When ordered Mg0.25Zn0.75O in Pmm2 is calculated with DFT (PBEsol), the theoretical band gap is 1.31 eV. Experiment gives Mg0.25Zn0.75O (alloy, wurtzite, P63mc) a band gap of 3.8 eV (film, 300 K, optical absorption).